Simulation summary

NbPt3 (Pm-3m) by SCAN -> formation enthalpy -0.7 eV atom⁻¹
SrMgAlNbO₆ (F4̄3m) by DD-RSH-CAM -> median optical transition energy 10.81 eV
Ba2Sr3Pd (C2/m) by r2SCAN meta-GGA -> cell volume per atom 51 Å^3/atom
NiGa₂Se₄ (I4̄2m) by PET-OMat-S (machine-learned potential) -> cell volume per atom 24 Å^3/atom
AlB₃N₂As₂ (Cmm2) by GFN1-xTB (tight binding) (remark: doubtful: it relaxed to a cell whose proportions differ from the given one's by over 8%) -> calculated band gap 0.0 eV
CdGaAsS (R3m) by DFT (PBEsol) (remark: without LO-TO splitting) -> highest-frequency Γ mode without LO–TO splitting 309 1/cm
TiPdAl (P6₃/mmc) by DFT (PBEsol) -> formation enthalpy -0.7 eV atom⁻¹
Mg2CdZnTe4 (Pmm2) by r2SCAN meta-GGA -> cell volume per atom 33 Å^3/atom
LaAgSi (I4₁md), under biaxial strain of +2.4% in the (001) plane by mBEEF -> near-Fermi-level density of states (DOS, window half-width ≈ 0.2 eV) 0.602 states/eV per atom, strain energy per atom 8.967 meV per atom, mean in-plane normal stress in the tension-positive convention 2.579 GPa
GeS₂ (P4₂/mnm) by DFT (PBEsol) -> cell volume per atom 19 Å^3/atom; vs measured: GeS2 (I-42d): volume 22.88 Å³/atom (diffraction)
ScBrI₂ (Cm) by DFT-LDA -> compression modulus 10 GPa
Zr₂FePd (P4/mmm) by r2SCAN+SOC -> calculated band gap 0.0 eV
CdZn3Te4 (P-43m) by rev-vdW-DF2 -> formation enthalpy -0.4 eV atom⁻¹
Mn₂GaB₆ (R3̄m), at the lattice parameters of Al₂GaB₆ by PET-OMat-S (machine-learned potential) (remark: without LO-TO splitting) -> highest-frequency Γ mode without LO–TO splitting 837 1/cm
Na₂CoSnO₄ (P2/m) by HSE06 hybrid DFT -> mean interatomic distance between sodium and its 6 nearest neighbouring atoms 2.407 angstrom
Mg₂CdP₂ (P3m1) by TASK -> reciprocal of the direction-averaged inverse hole effective mass 0.416 mₑ
ZrPtSe₂Te₂ (P3m1) by rVV10 -> cell volume per atom 27 Å^3/atom
Ta₈Pd (I4/mmm) by PET-MAD-S 1.6 (machine-learned potential) -> cell volume per atom 18 Å^3/atom
Sc₃PtGa₅ (P6̄2m) by HSE06 hybrid DFT -> calculated band gap 0.0 eV
LaBi₂O₄Br (P4/mmm) by DD-r2SCANH -> calculated lowest direct band-gap energy E_dir 3.386 eV
SnGe₃S₂Se₂ (R3m), under biaxial strain of -0.5% in the (0001) plane by PET-OMat-S (machine-learned potential) (remark: without LO-TO splitting) -> highest-frequency Γ mode without LO–TO splitting 264 1/cm
half-Heusler LiZnAs, +2% strain along the [110] axis, no transverse cell relaxation by M11 -> calculated lowest direct band-gap energy E_dir 5.693 eV; vs measured: unstrained LiZnAs (F-43m): band gap 1.51 eV
AlN (F-43m), -1% biaxial strain in the (001) plane by SCAN -> cell volume per atom 10 Å^3/atom; vs measured: unstrained AlN (P63mc): volume 10.43 Å³/atom (diffraction)
InGaAlN₃ (Cm) by PET-OMAD-S (machine-learned potential) -> polycrystalline shear modulus in the Voigt-Reuss-Hill approximation 81.09 GPa, Hill Young's modulus E_H 209.4 GPa, ν (Hill average) 0.291, empirical Vickers hardness estimate 12.24 GPa, longitudinal sound velocity v_l (polycrystalline) 6.942 km s⁻¹, isotropic aggregate V_S 3.768 km s⁻¹
MgBi₂O₆ (P3̄1m) by r2SCAN meta-GGA -> cell volume per atom 13 Å^3/atom
AlBPSb (P3m1) by SevenNet-l3i5 (machine-learned potential) -> lowest zone-center optical phonon frequency (negative if imaginary) 108.0 1/cm
Zn₂SnGeP₄ (I4̄), [100]–[001] shear strain: +2.4% by HSE06 hybrid DFT -> calculated band gap 1.7 eV
CuSnO₃ (Pnma) by HSE06 hybrid DFT -> formation enthalpy -1.1 eV atom⁻¹
CaCd₂ZnTe₄ (R3m) by DFT (PBEsol) (remark: without LO-TO splitting) -> highest-frequency Γ mode without LO–TO splitting 223 1/cm
SrHg₂Al₂ (I4/mmm) by r2SCAN+rVV10 -> near-Fermi-level density of states (DOS, window half-width ≈ 0.2 eV) 0.333 states/eV per atom
Zr₆NiIn₂ (P6̄2m) by SevenNet-l3i5 (machine-learned potential) -> formation enthalpy -0.3 eV atom⁻¹
Hf₃In (Pm3̄n), under 6 GPa pressure by r2SCAN+SOC -> cell volume per atom 21 Å^3/atom